Computed values

(101)-oriented NaSrFeF6 surface in P212121, no. 19 by r2SCAN+U (remark: perhaps lowered by a distortion) -> surface energy 0.52 J/m2
NbPSe in Immm, no. 71 by PBEsol -> volume 17.0 Å³/atom [observed: volume = 17.15 Å³/atom (diffraction)]
(112)-oriented DyNiGa2 surface in Cmcm, no. 63, spin polarisation off by r2SCAN -> surface energy 1.42 J/m2
Cu2MgSnTe4 in I-42m, no. 121 by r2SCAN -> volume 30.0 Å³/atom
chalcopyrite silver gallium telluride by HSE06 -> complexity factor of the holes in HSE06 0.9, hole mass in HSE06, in the lightest direction 0.24 mₑ, hole mass in HSE06, in the heaviest direction 0.50 mₑ, least vertical distance from the holes' band to the next, near its edge, in HSE06 0.12 eV, assured complexity factor of the holes in HSE06 0.9, assured density-of-states mass of the holes in HSE06 0.34 mₑ
HfTi2N4 in Cmcm, no. 63, P at an interstitial site by r2SCAN -> binding energy of one added P atom 1.03 eV, volume that one added P atom takes up 12.3 Å³, change of the cell's net moment with one P atom added 0.00 μB
PbSi23Se48 in C2, no. 5 by rev-vdW-DF2 -> volume 28.0 Å³/atom
chromium metaphosphate in P-6c2, no. 188, neutral Cr vacancy defect, Cr-rich chemical potentials by r2SCAN+U -> formation energy 12.67 eV
Sr2Ru3O8 in C2/m, no. 12 by r2SCAN -> largest atomic moment 1.06 μB, magnetisation 0.00 T, lead of parallel spins over the best other order -75 meV per magnetic atom
calcium metagermanate wollastonite by r2SCAN -> binding energy of a hydrogen-like donor 153.9 meV, orbital radius of a hydrogen-like donor 6.4 Å, static permittivity that screens a point charge 7.6
(110)-oriented Pd2B surface in Pnnm, no. 58 by RPBE -> adsorption energy of S by RPBE -0.64 eV
Hf4Ir2In5 in P2/m by r2SCAN -> magnetic moment 0.00 μB/atom
Ti2CuGa in P4/mmm by r2SCAN -> volume 14.9 Å³/atom
AgZnInTe3 in Cm, no. 8 by HSE06 -> computed least direct gap 1.01 eV, computed band gap with spin-orbit coupling 0.85 eV
(102)-oriented Rb3Ge4 surface in P-4, no. 81 by r2SCAN (remark: perhaps lowered by a distortion) -> surface energy 0.19 J/m2
CaAg4Al in Cmmm by r2SCAN -> computed band gap 0.00 eV